First-principles data

formula & symmetry & functional & result & measured \\
\hline
Zr5Bi3P & P63/mcm & MACE-MPA-0 (machine-learned potential) & Hill-averaged shear modulus G$_{H}$ 65.35 GPa; isotropic Young's modulus in the Voigt–Reuss–Hill (VRH) scheme 162.2 GPa; elastic constant C$_{11}$ 207.3 GPa; elastic constant C$_{12}$ 72.61 GPa; elastic constant C$_{13}$ 61.78 GPa; elastic constant C$_{33}$ 148.8 GPa & - \\
Bi$_{2}$O$_{2}$Se & I4/mmm, tetragonal & LDA & Hill-averaged shear modulus G$_{H}$ 35.10 GPa; isotropic Young's modulus in the Voigt–Reuss–Hill (VRH) scheme 93.37 GPa; elastic constant C$_{11}$ 170.1 GPa; elastic constant C$_{12}$ 80.68 GPa; elastic constant C$_{13}$ 50.55 GPa & Young's modulus = 59.9 GPa \\
wurtzite ZnSe & - & PBE+D3(BJ) & Hill-averaged shear modulus G$_{H}$ 25.14 GPa; isotropic Young's modulus in the Voigt–Reuss–Hill (VRH) scheme 66.58 GPa; elastic constant C$_{11}$ 95.72 GPa; elastic constant C$_{12}$ 50.48 GPa; elastic constant C$_{13}$ 39.95 GPa & ZnSe (F-43m): shear modulus = 29.1 GPa, Young's modulus = 70.3 GPa \\
Ge$_{8}$S$_{3}$Se$_{5}$ & P2/m, monoclinic & PET-OMAD-S (machine-learned potential) & Hill-averaged shear modulus G$_{H}$ 33.86 GPa; isotropic Young's modulus in the Voigt–Reuss–Hill (VRH) scheme 86.32 GPa; ν (Hill average) 0.275; v$_{L}$ (polycrystal) 4.490 km/s; aggregate shear-wave velocity V$_{S}$ 2.502 km/s; Debye temperature derived from elastic moduli 302.7 K & - \\
Ca$_{3}$BPO$_{3}$ & P6$_{3}$/mmc, hexagonal & SevenNet-0 (machine-learned potential) & Hill-averaged shear modulus G$_{H}$ 35.86 GPa; isotropic Young's modulus in the Voigt–Reuss–Hill (VRH) scheme 89.18 GPa; elastic constant C$_{11}$ 126.0 GPa; elastic constant C$_{12}$ 44.48 GPa; elastic constant C$_{13}$ 27.87 GPa; elastic constant C$_{33}$ 84.21 GPa & - \\
TiSi5C6 & P3m1 & PBEsol & Hill-averaged shear modulus G$_{H}$ 85.52 GPa; isotropic Young's modulus in the Voigt–Reuss–Hill (VRH) scheme 226.0 GPa; elastic constant C$_{11}$ 442.4 GPa; elastic constant C$_{12}$ 112.8 GPa; elastic constant C$_{13}$ 76.02 GPa & - \\
Pb$_{4}$S$_{3}$Se & C2/m, monoclinic & SevenNet-l3i5 (machine-learned potential) & Hill-averaged shear modulus G$_{H}$ 23.79 GPa; isotropic Young's modulus in the Voigt–Reuss–Hill (VRH) scheme 61.69 GPa; ν (Hill average) 0.296; v$_{L}$ (polycrystal) 3.314 km/s; aggregate shear-wave velocity V$_{S}$ 1.783 km/s; Debye temperature derived from elastic moduli 195.5 K & - \\
Hg$_{2}$SSe & P3m1, trigonal & PET-OMat-S+D3(BJ) (machine-learned potential) & Hill-averaged shear modulus G$_{H}$ 14.73 GPa; isotropic Young's modulus in the Voigt–Reuss–Hill (VRH) scheme 40.34 GPa; elastic constant C$_{11}$ 71.60 GPa; elastic constant C$_{12}$ 44.41 GPa; elastic constant C$_{13}$ 36.69 GPa; elastic constant C$_{33}$ 83.44 GPa & - \\